1. Gd3Cu3Sb4 [I-43d], neutral Cu vacancy, 40-atom cell: HSE06 largest local magnetic moment (spin contribution) 6.919 Bohr magnetons
2. Cr3N2 [R-3c], neutral Cr vacancy, 40-atom cell: r2SCAN (remark: doubtful) largest local magnetic moment (spin contribution) 2.269 Bohr magnetons
3. (110)-oriented MnGa2O4 surface [C2/m], thickness t = 5.7 Å: r2SCAN+rVV10 (remark: not the ground state) largest local magnetic moment (spin contribution) 4.210 Bohr magnetons
4. (010)-oriented FeBi2HfO6 surface [P21/c], thickness t = 12.0 Å: AM05 largest local magnetic moment (spin contribution) 3.546 Bohr magnetons
5. AcOH [R-3m], N-on-O substitution, 1 out of 8: r2SCAN (remark: doubtful: the run may have ended in a false, metastable or unconverged electronic or spin state) largest local magnetic moment (spin contribution) 0.715 Bohr magnetons
6. Ba2InGaO5 [Ima2], Hg-on-Ga substitution, 1 out of 4: DSH largest local magnetic moment (spin contribution) 0.622 Bohr magnetons
7. ordered Cd0.4Zn0.6Te [Cm], neutral H at an interstitial site, 30-atom simulation cell: PBEsol+D3(BJ) (remark: doubtful: differences from other cells or methods may come from unequal k-meshes, smearings or other settings) largest local magnetic moment (spin contribution) 0.134 Bohr magnetons
8. ZnMoF6, sheet: PBEsol largest local magnetic moment (spin contribution) 1.207 Bohr magnetons
9. Cu3Mo2O9 [P-1]: r2SCAN largest local magnetic moment (spin contribution) 0.690 Bohr magnetons [experimental value: Cu3Mo2O9 (monoclinic P2_1/m, P21/m): ordered moment 0.69 μB (for Cu, 1.6 K, neutron powder diffraction)]
10. RbSbS2 [P-1], As-on-S substitution (site 4 of 4), 1 out of 16: DSH (remark: doubtful: the result may have an error that comes from the set-up or the analysis) largest local magnetic moment (spin contribution) 0.468 Bohr magnetons
11. Ba2SrReO6 [R-3]: r2SCAN largest local magnetic moment (spin contribution) 0.529 Bohr magnetons
12. CeCuOTe [P4/nmm], (100) surface, 6.0 Å film: r2SCAN largest local magnetic moment (spin contribution) 0.928 Bohr magnetons
13. Na2OsRuF12 [C2]: optPBE-vdW largest local magnetic moment (spin contribution) 2.193 Bohr magnetons
14. pyrite-type PbO2, Sc-on-Pb substitution, 1 out of 8: r2SCAN largest local magnetic moment (spin contribution) 0.122 Bohr magnetons
15. InMnVF6 [P312]: r2SCAN largest local magnetic moment (spin contribution) 4.413 Bohr magnetons
16. K2TiFeO6 [P4mm]: r2SCAN largest local magnetic moment (spin contribution) 2.116 Bohr magnetons
17. Rb2ThPbS4 [P2/m], neutral antisite Pb on the Th sublattice, 32-atom simulation cell: DD-r2SCANH largest local magnetic moment (spin contribution) 0.274 Bohr magnetons
18. namansilite (NaMnSi2O6), (001)-oriented surface, thickness t = 10.4 Å: r2SCAN+rVV10 largest local magnetic moment (spin contribution) 3.500 Bohr magnetons
19. AgCN4H4 [P-1], neutral antisite N on the Ag sublattice, 40-atom simulation cell: LDA (remark: doubtful: differences from other cells or methods may come from unequal k-meshes, smearings or other settings) largest local magnetic moment (spin contribution) 0.848 Bohr magnetons
20. CoFeNiO4 [Imma]: HSE06 largest local magnetic moment (spin contribution) 3.951 Bohr magnetons
21. MnZnFe4O8 [F-43m], Pt substituting for Fe, 1 in 8: LDA largest local magnetic moment (spin contribution) 4.044 Bohr magnetons
22. Cs2LiMnO4 [Cmc21]: PBEsol largest local magnetic moment (spin contribution) 1.443 Bohr magnetons
23. MgCu2O3 [Pmmn], Cr-on-Cu substitution, 1 out of 16: HSE12 largest local magnetic moment (spin contribution) 2.615 Bohr magnetons
24. Ba2CrO3F [P4/nmm]: LDA+U largest local magnetic moment (spin contribution) 2.841 Bohr magnetons